DFT results

We ran DFT (r2SCAN) on strontium substituting for potassium (SrK) (8-fold site) in K2P3 (potassium phosphide) (Fddd) (1 out of 16) and found that its computed maximum gap around the Fermi energy is 0.931 eV and its computed HOMO-LUMO energy gap ΔEHL is 0.000 eV.
We ran r²SCAN+D3(BJ) on cadmium substituting for gallium (CdGa) (site 4 of 6) in AsGa3P2 (P3m1) (1 out of 18) and found that its computed maximum gap around the Fermi energy is 1.130 eV and its computed HOMO-LUMO energy gap ΔEHL is 0.000 eV.
We ran r²SCAN+D3(BJ) on O substituting for F (site 1 of 5) in NaHf2VF11 (C2/m) (1 in 22) and found that its computed maximum gap around the Fermi energy is 2.641 eV and its computed HOMO-LUMO energy gap ΔEHL is 0.000 eV.
We ran hybrid DFT (HSE06) on palladium substituting for titanium (PdTi) (5-fold site) in O2Ti(B) (1 out of 12) and found that its computed maximum gap around the Fermi energy is 3.554 eV and its computed HOMO-LUMO energy gap ΔEHL is 3.554 eV. In experiments on TiO2 (TiO2 (B), C2/m), the band gap is 3.0 eV (n-type).
We ran DD-RSH-CAM on a neutral Sn-on-Te antisite (site 7 of 8) in Sn2BiSb3Te8 (Cm) (42-atom cell) and found that its computed maximum gap around the Fermi energy is 0.315 eV.
When aluminum substituting for platinum (AlPt) (next to 6 Se) in a sheet of ordered PtS0.5Se1.5 (1 out of 12) is calculated with r²SCAN+rVV10, the computed maximum gap around the Fermi energy is 1.359 eV and the computed HOMO-LUMO energy gap ΔEHL is 0.000 eV.
When a neutral cadmium vacancy (VCd) (next to 2 S and 2 Se) in ordered CdS0.75Se0.25 (P-4m2) (supercell size: 32 atoms) is calculated with hybrid DFT (HSE06) (remark: doubtful: the moment doesn't fit the electron count, so bands are partly filled on this k-mesh), the computed maximum gap around the Fermi energy is 1.421 eV, the computed HOMO-LUMO energy gap ΔEHL is 0.000 eV, the net magnetic moment of the simulation cell (spin only) is 1.25 Bohr magnetons and the highest spin moment of any atom is 0.278 Bohr magnetons.
We ran hybrid DFT (HSE06) on Sr2FeO3F (I4mm) and found that its computed maximum gap around the Fermi energy is 3.792 eV, its computed HOMO-LUMO energy gap ΔEHL is 3.792 eV and its highest spin moment of any atom is 4.044 Bohr magnetons.
When Li2TiN2 (lithium titanium nitride) (P-3m1) is calculated with hybrid DFT (HSE06), the computed maximum gap around the Fermi energy is 1.900 eV and the computed HOMO-LUMO energy gap ΔEHL is 1.900 eV.
When Cl substituting for N in SiC2N4 (Pn-3m) (1 in 16) is calculated with hybrid DFT (HSE06), the computed maximum gap around the Fermi energy is 5.051 eV and the computed HOMO-LUMO energy gap ΔEHL is 5.051 eV.
When Te substituting for Br in K3F2Br (Immm) (1 in 5) is calculated with r²SCAN0, the computed maximum gap around the Fermi energy is 3.062 eV, the computed HOMO-LUMO energy gap ΔEHL is 2.375 eV, the net magnetic moment of the simulation cell (spin only) is 1 Bohr magnetons and the highest spin moment of any atom is 0.762 Bohr magnetons.
When ZnO2 (zinc oxide) (Pa-3) is calculated with PBEsol+D3(BJ), the computed maximum gap around the Fermi energy is 2.317 eV and the computed HOMO-LUMO energy gap ΔEHL is 2.317 eV. When ZnO2 (Pa-3) is measured, the band gap is 4.6 eV (nanostructure, optical absorption).
When tellurium substituting for magnesium (TeMg) in wurtzite-stannite Cu2MgS4Si (1 out of 4) is calculated with LDA+U, the computed maximum gap around the Fermi energy is 1.109 eV and the computed HOMO-LUMO energy gap ΔEHL is 1.109 eV. In experiments on undoped Cu2MgS4Si (orthorhombic, Pmn21), the band gap is 3.2 eV.
When Be3ZnS2Se2 (Cmm2) is calculated with GW (G0W0 from HSE06), the computed maximum gap around the Fermi energy is 3.817 eV and the computed HOMO-LUMO energy gap ΔEHL is 3.817 eV.
We ran HISS on Be substituting for Si in akimotoite (MgSiO3) (R-3) (1 in 14) and found that its computed maximum gap around the Fermi energy is 6.226 eV, its computed HOMO-LUMO energy gap ΔEHL is 1.539 eV, its net magnetic moment of the simulation cell (spin only) is 2 Bohr magnetons and its highest spin moment of any atom is 0.550 Bohr magnetons. In experiments on undoped MgSiO3 (enstatite, Pbca), the band gap is 8.8 eV (300 K, normal-incidence specular reflectance).
We ran hybrid DFT (HSE06) on ordered Mg0.5Cd1.5SnO4 (Imm2) and found that its computed maximum gap around the Fermi energy is 2.324 eV and its computed HOMO-LUMO energy gap ΔEHL is 2.324 eV.
We ran M06-SX on tetradymite-type Sb2SeTe2 (R-3m) and found that its computed maximum gap around the Fermi energy is 0.326 eV and its computed HOMO-LUMO energy gap ΔEHL is 0.326 eV. In experiments on it, the band gap is 0.34 eV (296 K, optical transmission).
When MgZn2O3 (magnesium zinc oxide) (Amm2) is calculated with PBE0, the computed maximum gap around the Fermi energy is 3.625 eV and the computed HOMO-LUMO energy gap ΔEHL is 3.625 eV. When MgZn2O3 (alloy, P63mc) is measured, the band gap is 3.99 eV (film, optical transmission).
When a neutral interstitial fluorine atom (F_i) in Rb2LiAlH6 (rubidium lithium aluminum hydride) (P-3m1) (supercell size: 60 atoms) is calculated with hybrid DFT (HSE06), the computed maximum gap around the Fermi energy is 2.443 eV, the computed HOMO-LUMO energy gap ΔEHL is 1.006 eV, the net magnetic moment of the simulation cell (spin only) is 1 Bohr magnetons and the highest spin moment of any atom is 0.082 Bohr magnetons.
When iron substituting for silicon (FeSi) in Bi2O9Si3 (P6_3/m) (1 out of 6) is calculated with hybrid DFT (HSE06), the computed maximum gap around the Fermi energy is 1.891 eV, the computed HOMO-LUMO energy gap ΔEHL is 1.537 eV, the net magnetic moment of the simulation cell (spin only) is 4 Bohr magnetons and the highest spin moment of any atom is 3.458 Bohr magnetons.
When ordered W0.25Mo0.75SeTe (Pmm2) is calculated with hybrid DFT (HSE06), the computed maximum gap around the Fermi energy is 1.216 eV and the computed HOMO-LUMO energy gap ΔEHL is 1.216 eV.
When Ba3Mg2Cu2Sb4 (barium magnesium copper antimonide) (P-3m1) is calculated with r²SCAN+D3(BJ), the computed maximum gap around the Fermi energy is 0.386 eV and the computed HOMO-LUMO energy gap ΔEHL is 0.386 eV.
We ran DFT (PBEsol) on B6P3AsSb2 (Cm) and found that its computed maximum gap around the Fermi energy is 0.501 eV and its computed HOMO-LUMO energy gap ΔEHL is 0.501 eV.
We ran hybrid DFT (HSE06) on selenium substituting for bismuth (SeBi) in La3Cu3Bi4 intermetallic (I-43d) (1 out of 16) and found that its computed maximum gap around the Fermi energy is 0.531 eV and its computed HOMO-LUMO energy gap ΔEHL is 0.000 eV.